{"compound": "ordered GaAs0.75P0.25", "space_group": "P-43m", "method": "SevenNet-0 (machine-learned potential)", "Hill-averaged shear modulus G_H [GPa]": 28.91, "Young's modulus (Voigt–Reuss–Hill average) [GPa]": 75.37, "C11 [GPa]": 94.03, "C12 [GPa]": 48.91, "C44 [GPa]": 34.12, "Poisson's ratio (Voigt–Reuss–Hill average)": 0.304}
{"compound": "As2In3P", "space_group": "Pmm2", "system": "(001) in-plane biaxial strain of +2%, no out-of-plane cell relaxation", "experimental value": "unstrained As2In3P (alloy, F-43m): band gap 0.7 eV (0 K, transmission edge and photoluminescence)", "method": "vdW-DF-cx", "calculated energy gap [eV]": 0.0}
{"compound": "AuCo2NaO3", "space_group": "P212121", "method": "r²SCAN", "calculated E_g sampled on the k-grid (possibly larger than the full-zone gap, set to 0 when less than 0.1 eV) [eV]": 1.35}
{"compound": "O6SnSr2Zr", "space_group": "I4/m", "system": "uniaxial strain ε = +0.8% along [001]", "method": "PBEsol", "total energy per atom referenced to zero strain [meV/atom]": 0.658, "uniaxial stress (tension positive) [GPa]": 2.112}
{"compound": "Cu2NiPbS4", "space_group": "I-4", "system": "uniaxial strain ε = +0.8% along [001]", "method": "revTPSS", "volume per atom [Å3/atom]": 20}
{"compound": "hawleyite (cadmium(II) sulfide)", "experimental value": "volume 24.81 Å³/atom (diffraction)", "method": "PBEsol+D3(BJ)", "volume per atom [Å3/atom]": 24}
{"compound": "Mg2O6SiTi", "space_group": "R3", "system": "uniaxial strain ε = -3.6% along [0001]", "method": "rigid-ion Morse (force field)", "volume per atom [Å3/atom]": 10}
{"compound": "NbO6Sr2Ti", "space_group": "P4/mmm", "system": "+3% axial strain along [100] at fixed cross-section", "method": "SevenNet-0 (machine-learned potential)", "total energy per atom referenced to zero strain [meV/atom]": 9.831, "uniaxial stress (tension positive) [GPa]": 7.797}
{"compound": "rock-salt titanium(IV) carbide", "method": "SCAN", "DOS within ~0.2 eV of E_F [states/eV per atom]": 0.129}
{"compound": "antimony(III,V) oxide", "space_group": "Fm-3m", "experimental value": "SbO2 (Pna21): volume 12.83 Å³/atom (diffraction)", "method": "PBE", "volume per atom [Å3/atom]": 13}
{"compound": "ordered W0.5Mo0.5Se0.25Te1.75", "space_group": "P3m1", "method": "r²SCAN", "calculated energy gap [eV]": 0.7}
{"compound": "distrontium germanide", "space_group": "P63/mmc", "method": "SevenNet-0 (machine-learned potential)", "remark": "without LO-TO splitting", "top zone-centre optical mode [cm⁻¹]": 123}
{"compound": "MoSeTe", "system": "nanosheet", "method": "RPBE", "calculated E_g (direct) [eV]": 1.204}
{"compound": "niobium(IV) sulfide", "system": "nanosheet", "method": "rev-vdW-DF2", "workfunction [eV]": 6.3}
{"compound": "C2TaTi", "space_group": "P4/mmm", "method": "r²SCAN", "remark": "doubtful: it includes the strain energy of another functional's geometry", "ΔE_f [eV/atom]": -0.9}
{"compound": "ordered In0.2Ga0.6Al0.2P", "space_group": "R3m", "method": "LDA", "remark": "doubtful: it includes the strain energy of another functional's geometry", "ΔE_f [eV/atom]": -0.4}